Simulation summary

| Crystal | Symmetry | Case | Theory | Remark | Result | experiment |
|---|---|---|---|---|---|---|
| Pb8Sn2Se6Te3S | Pm | - | r2SCAN | doubtful: it includes the strain energy of another functional's geometry | energy of formation -0.55 eV/atom | - |
| K2Na2HgAs2 | R-3m | (0001) surface, 9.4 Å film | HSE06 | - | surface energy 0.11 J/m2 | - |
| (100) tetragonal BaRh$_2$GeP surface | #107 | thickness t = 8.0 Å | r2SCAN+D3(BJ)-ATM+SOC | - | surface energy 1.38 J/m2 | - |
| IrCoCuAl | - | (110) slab, thickness ≈ 8 Å, Ni substituted for the outermost Al | HSE03 | - | density of states within about 0.2 eV of the Fermi level 0.339 states/eV per atom; spin polarisation near the Fermi level -18.15 %; largest spin moment on one atom 2.211 μB | - |
| FePt2Zn | P4/mmm | (110) surface, 7.8 Å film | PBEsol | doubtful | spin polarisation near the Fermi level -56.25 % | - |
| La5In2As | I4/mcm | Sb substituting for As, 1 in 4 | r2SCAN+SOC | doubtful: it includes the strain energy of another functional's geometry | substitution energy 0.00 eV | - |
| orthorhombic YNi$_3$Zn$_2$ | #65 | neutral O$_{i}$ center, 36-site supercell | r2SCAN | - | density of states within about 0.4 eV of the Fermi level 0.588 states/eV per atom | - |
| keithconnite (Pd$_{20}$Te$_7$) | - | Cu$_{Pd}$ center (site 3 of 4), 1 in every 20 substituted | r2SCAN | - | substitution energy 0.54 eV | - |
| ZrBi | P213 | (001) surface, 8.6 Å film | HSE06 | - | calculated band gap 0.00 eV | - |
| (001) NaCl-type plutonium monoarsenide surface | - | thickness t = 11.5 Å | PBEsol | - | surface energy 0.97 J/m2 | - |
| Co4PdNi3 | C2/m | (010) surface, 5.0 Å film | PBEsol | - | surface energy 2.56 J/m2 | - |
| tetragonal Ti$_2$NbSn | #123 | Mo$_{Ti}$ center, 1 in every 16 substituted | r2SCAN+SOC | doubtful: it includes the strain energy of another functional's geometry | substitution energy 0.51 eV | - |
| orthorhombic BeZnGe$_2$N$_4$ | #40 | - | r2SCAN | - | mean electron mass 0.23 m_e | - |
| Ba2GeTe2F2 | P-4m2 | neutral Ba vacancy, 28-atom cell, from the pure elements | r2SCAN+SOC | - | defect formation energy 4.75 eV | - |
| (100) monoclinic Al$_6$P$_5$Sb surface | #5 | thickness t = 11.8 Å | PBEsol+D3(BJ) | - | ionization energy 5.30 eV | - |
| tetragonal EuCuGa$_3$ | #107 | - | PBEsol | not the ground state | volume 18.2 Å³/atom | volume 19.39 Å³/atom (293 K, diffraction) |